Computed values

AlSb (F-43m); r²SCAN+D4; isotropic shear modulus: 32.7 GPa; isotropic Young's modulus: 82.5 GPa; isotropic Poisson's ratio: 0.259; elastic constant C11: 87.5 GPa; elastic constant C12: 41.9 GPa; elastic constant C13: 41.9 GPa; vs experiment: shear modulus = 31.9 GPa, Young's modulus = 83 GPa (polycrystal, 298 K), Poisson's ratio = 0.33 (zincblende), C11 = 89.4 GPa (cubic ZnS structure), C12 = 43.41 GPa (single crystal, 298 K)
Nb2K4S11 (Pca2_1), based on the r²SCAN-rVV10 crystal structure; HSE06 with spin-orbit coupling; calculated least direct gap: 2.28 eV